Computed values

Task: estimate the r²SCAN0 result for a neutral vacant Ca site in orthorhombic Ca2VO3 [Immm, No. 71] (36-atom supercell).
Answer: computed largest energy gap near the Fermi level 3.762 eV, computed HOMO-LUMO energy gap ΔEHL 3.762 eV, M_tot per cell 2 Bohr magnetons and highest spin magnetic moment among all atomic sites 2.464 Bohr magnetons

In experiments on undoped CaMg2N2 (trigonal P-3m1), the band gap is 3.2 eV (powder, 300 K, diffuse reflectance).
Q: What does HSE06 hybrid DFT give for Ge substituting for N in trigonal CaMg2N2 [P-3m1, No. 164] (1-in-18 replacement)?
A: The computed largest energy gap near the Fermi level is 1.579 eV, the computed HOMO-LUMO energy gap ΔEHL is 0.000 eV, the M_tot per cell is 1 Bohr magnetons and the highest spin magnetic moment among all atomic sites is 0.292 Bohr magnetons.

Task: estimate the HSE06 hybrid DFT result for In substituting for Cd in Cu2CdO4 [I41/a] (1 in 4).
Answer: computed largest energy gap near the Fermi level 1.465 eV and computed HOMO-LUMO energy gap ΔEHL 0.000 eV

Q: What does B3LYP give for Cl substituting for Se (site 1 of 5) in triclinic Hf3ZrS3Se5 [P1, No. 1] (1-in-10 replacement)?
A: The computed largest energy gap near the Fermi level is 0.973 eV and the computed HOMO-LUMO energy gap ΔEHL is 0.000 eV.

Task: estimate the HSE12s result for neutral antisite S on the Se sublattice (next to 3 Cd and 1 Zn) in triclinic Cd3Zn5S5Se3 [P1, No. 1] (32-atom supercell).
Answer: computed largest energy gap near the Fermi level 2.407 eV and computed HOMO-LUMO energy gap ΔEHL 2.407 eV

Task: estimate the HSE06 hybrid DFT result for Co substituting for Pt in cubic TiMnPtAl [F-43m, No. 216] (1-in-8 replacement).
Answer: computed largest energy gap near the Fermi level 0.371 eV, computed HOMO-LUMO energy gap ΔEHL 0.371 eV, M_tot per cell 5 Bohr magnetons and highest spin magnetic moment among all atomic sites 4.303 Bohr magnetons

Task: estimate the TPSS result for a neutral Be vacancy in BeCdSe2 [P-4m2] (32-atom cell).
Answer: computed largest energy gap near the Fermi level 1.750 eV and computed HOMO-LUMO energy gap ΔEHL 0.000 eV

Task: estimate the HSE06 hybrid DFT result for neutral antisite Te on the S sublattice in a sheet of Hf3S3Se2Te (36-atom supercell).
Answer: computed largest energy gap near the Fermi level 1.132 eV and computed HOMO-LUMO energy gap ΔEHL 1.132 eV

Q: What does HSE06 hybrid DFT give for a neutral vacant In site in monoclinic InGa3Al4As8 [Pm, No. 6] (64-atom supercell)?
A: The computed largest energy gap near the Fermi level is 1.029 eV and the computed HOMO-LUMO energy gap ΔEHL is 0.000 eV.

Task: estimate the HSE06+D3(BJ) result for a neutral Nb interstitial in AsNbO4 [P-1] (36-atom cell) (remark: doubtful).
Answer: computed largest energy gap near the Fermi level 1.724 eV

Task: estimate the GGA-PBEsol result for a neutral vacant As site in hexagonal LiBeAs [P6_3mc, No. 186] (72-atom supercell).
Answer: computed largest energy gap near the Fermi level 1.048 eV and computed HOMO-LUMO energy gap ΔEHL 0.000 eV

Q: What does DSH give for monoclinic ZnBi2O4 [C2/m, No. 12]?
A: The computed largest energy gap near the Fermi level is 3.750 eV and the computed HOMO-LUMO energy gap ΔEHL is 3.750 eV.